compound  symmetry  case  method  remark  result  observed
ordered AgInTe1.5S0.5  C2  -  GGA-PBEsol  -  crystal density 5.873 g/cm³; avg. NN distance rNN 2.596 angstrom; lattice parameter a 13.77 angstrom; lattice constant b 6.293 angstrom; lattice parameter c 6.243 angstrom; lattice angle β of the conventional cell 115.9 °  -
rhombohedral CaO4U  -  -  r²SCAN  -  crystal density 7.443 g/cm³; avg. NN distance rNN 2.151 angstrom; lattice parameter a 3.874 angstrom; average Ca-site bond length (8 nearest neighbors) 2.432 angstrom  density = 7.45 g/cm³, a = 3.878, c = 17.564 Å
CuF6Mo  P3  -  GGA-PBEsol  doubtful  crystal density 4.198 g/cm³; avg. NN distance rNN 1.922 angstrom; lattice parameter a 5.233 angstrom; lattice parameter c 13.68 angstrom  -
Co2HfSn  Pm-3m  -  GGA-PBEsol  -  crystal density 11.60 g/cm³; lattice parameter a 6.194 angstrom  Co2HfSn (AlCu2Mn type, Fm-3m): density = 11.56 g/cm³ (X-ray density)
Nb2Se6Ti  C2/m  -  r²SCAN+D3(BJ)  -  crystal density 5.823 g/cm³; avg. NN distance rNN 2.567 angstrom; lattice parameter a 16.17 angstrom; lattice constant b 3.493 angstrom; lattice parameter c 7.553 angstrom; lattice angle β of the conventional cell 109.0 °  -
AgCu4Ir3  Cm  -  r²SCAN  -  crystal density 14.48 g/cm³; avg. NN distance rNN 2.601 angstrom; lattice parameter a 18.25 angstrom; lattice constant b 2.687 angstrom; lattice parameter c 4.525 angstrom; lattice angle β of the conventional cell 104.1 °  -
CoNi3Se4  P-43m  ε_biax = -1.5% in the (110) plane  GGA-PBEsol  -  crystal density 6.564 g/cm³; avg. NN distance rNN 2.283 angstrom; shortest Se nearest-neighbour distance 2.274 angstrom; longest Se–neighbour distance in the first coordination sphere 2.339 angstrom; out-of-plane strain ε⊥ for the (110) orientation 1.406 %  -
CO2  P6222  -  HSE  -  crystal density 3.071 g/cm³; avg. NN distance rNN 1.377 angstrom; lattice parameter a 4.233 angstrom; lattice parameter c 4.601 angstrom; average C-site bond length (4 nearest neighbors) 1.377 angstrom  CO2 (cubic, Pa-3): density = 1.56 g/cm³ (194 K)
Cd5Mg2S6Se  R3m  -  r²SCAN  -  crystal density 4.166 g/cm³; avg. NN distance rNN 2.511 angstrom; lattice parameter a 4.144 angstrom; lattice parameter c 70.93 angstrom; average Mg-site bond length (4 nearest neighbors) 2.500 angstrom  -
ordered SnCdSe0.5Te1.5  I4/mmm  -  r²SCAN  -  crystal density 6.648 g/cm³; avg. NN distance rNN 3.016 angstrom; lattice parameter a 6.112 angstrom; lattice parameter c 12.36 angstrom; average Cd-site bond length (6 nearest neighbors) 3.069 angstrom  -
InS2Sb3Se2Te2  Cm  -  r²SCAN+D3(BJ)  -  crystal density 5.676 g/cm³; avg. NN distance rNN 2.722 angstrom; lattice parameter a 19.64 angstrom; lattice constant b 4.032 angstrom; lattice parameter c 7.102 angstrom; lattice angle β of the conventional cell 95.10 °  -
Ba3CaRu2S9  P-3m1  -  r²SCAN  -  crystal density 4.468 g/cm³; avg. NN distance rNN 2.570 angstrom; lattice parameter a 6.958 angstrom; lattice parameter c 8.357 angstrom; avg. 1NN shell distance (S site) 2.337 angstrom  -
YPtMn  Pmma  -  GGA-PBEsol  not the ground state  crystal density 9.954 g/cm³; avg. NN distance rNN 2.519 angstrom; lattice parameter a 4.038 angstrom; lattice constant b 3.830 angstrom; lattice parameter c 7.312 angstrom; average Pt-site bond length (3 nearest neighbors) 2.530 angstrom  -
Fe2Mn2Ni3Pt  C2/m  -  GGA-PBEsol  -  crystal density 10.59 g/cm³; avg. NN distance rNN 2.534 angstrom; lattice parameter a 8.821 angstrom; lattice constant b 5.072 angstrom; lattice parameter c 5.068 angstrom; lattice angle β of the conventional cell 124.9 °  -
HfNbS2Te2  P3m1  -  r²SCAN+rVV10  -  crystal density 6.609 g/cm³; avg. NN distance rNN 2.621 angstrom; lattice parameter a 3.654 angstrom; lattice parameter c 12.83 angstrom; average Nb-site bond length (6 nearest neighbors) 2.665 angstrom  -
BaClCs2I3  Immm  -  r²SCAN  -  crystal density 3.455 g/cm³; avg. NN distance rNN 3.376 angstrom; lattice parameter a 5.909 angstrom; lattice constant b 6.656 angstrom; lattice parameter c 20.02 angstrom; average Ba-site bond length (2 nearest neighbors) 2.955 angstrom  -
Ag3BaMg2  P4/mmm  -  r²SCAN  -  crystal density 6.310 g/cm³; avg. NN distance rNN 2.963 angstrom; lattice parameter a 3.471 angstrom; lattice parameter c 11.13 angstrom; avg. 1NN shell distance (Ag site) 2.917 angstrom  -
Ag12BiIn3  Im-3m  uniaxial strain ∥ [001]: -1.2%  r²SCAN  -  crystal density 10.13 g/cm³; avg. NN distance rNN 2.939 angstrom; shortest In nearest-neighbour distance 2.929 angstrom; longest In–neighbour distance in the first coordination sphere 3.010 angstrom; average strain perpendicular to the loading direction 0.597 %  -
In4Ni  Im-3m  -  r²SCAN  -  crystal density 7.540 g/cm³; avg. NN distance rNN 2.646 angstrom; lattice parameter a 6.110 angstrom; average Ni-site bond length (8 nearest neighbors) 2.646 angstrom  -
PPbTe2Y4  Imma  -  r²SCAN  -  crystal density 6.216 g/cm³; avg. NN distance rNN 3.023 angstrom; lattice parameter a 8.629 angstrom; lattice constant b 12.20 angstrom; lattice parameter c 8.615 angstrom; average Pb-site bond length (6 nearest neighbors) 3.001 angstrom  -
Ga3Pd2  P63/mmc  -  r²SCAN  -  crystal density 8.234 g/cm³; avg. NN distance rNN 2.538 angstrom; lattice parameter a 3.807 angstrom; lattice parameter c 13.56 angstrom; avg. 1NN shell distance (Ga site) 2.801 angstrom  -
Mg4PbS3Se2  Imm2  -  HSE  -  crystal density 3.517 g/cm³; avg. NN distance rNN 2.529 angstrom; lattice parameter a 4.154 angstrom; lattice constant b 4.208 angstrom; lattice parameter c 30.18 angstrom; average Mg-site bond length (4 nearest neighbors) 2.512 angstrom  -
Ba2Cu2AsSbF2  P4mm  -  GGA-PBEsol  -  crystal density 6.319 g/cm³; avg. NN distance rNN 2.542 angstrom; lattice parameter a 4.294 angstrom; lattice parameter c 9.070 angstrom; average Cu-site bond length (8 nearest neighbors) 2.773 angstrom  -
AlCo4GeMn2  P4/mmm  -  GGA-PBEsol  -  crystal density 8.249 g/cm³; avg. NN distance rNN 2.437 angstrom; lattice parameter a 3.987 angstrom; lattice parameter c 5.639 angstrom; average Al-site bond length (8 nearest neighbors) 2.450 angstrom  -
InGa2NAsP  Pm  -  r²SCAN  -  crystal density 5.335 g/cm³; avg. NN distance rNN 2.205 angstrom; lattice parameter a 6.589 angstrom; lattice constant b 3.801 angstrom; lattice parameter c 9.299 angstrom; lattice angle β of the conventional cell 90.03 °  -
Cd2RuZr6  P-62m  -  r²SCAN  -  crystal density 7.434 g/cm³; avg. NN distance rNN 2.873 angstrom; lattice parameter a 8.243 angstrom; lattice parameter c 3.315 angstrom; average Cd-site bond length (9 nearest neighbors) 3.078 angstrom  -
ordered Mg1.5Zn1.5P2  P-43m  -  r²SCAN  -  crystal density 3.366 g/cm³; avg. NN distance rNN 2.494 angstrom; lattice parameter a 5.788 angstrom; average Zn-site bond length (4 nearest neighbors) 2.473 angstrom  -
AlRu3SnY  P63/mmc  -  r²SCAN  -  crystal density 8.197 g/cm³; avg. NN distance rNN 2.689 angstrom; lattice parameter a 5.582 angstrom; lattice parameter c 8.073 angstrom  -
Sn2Pb2SSe3  P3m1  -  HSE  -  crystal density 5.549 g/cm³; avg. NN distance rNN 2.844 angstrom; lattice parameter a 5.092 angstrom; lattice parameter c 12.27 angstrom; average Sn-site bond length (4 nearest neighbors) 2.904 angstrom  -
LiHg2TlTe4  C2  -  GGA-PBEsol  -  crystal density 6.882 g/cm³; avg. NN distance rNN 2.754 angstrom  -
CrHfN3Nb  C2/m  -  r²SCAN  not the ground state  crystal density 9.507 g/cm³; avg. NN distance rNN 2.141 angstrom; lattice parameter a 5.445 angstrom; lattice constant b 9.250 angstrom; lattice parameter c 5.396 angstrom; lattice angle β of the conventional cell 110.0 °  -
Cd4In3Mg  R-3m  -  GGA-PBEsol  -  crystal density 7.327 g/cm³; avg. NN distance rNN 3.066 angstrom; lattice parameter a 5.089 angstrom; lattice parameter c 24.81 angstrom; avg. 1NN shell distance (Cd site) 3.248 angstrom  -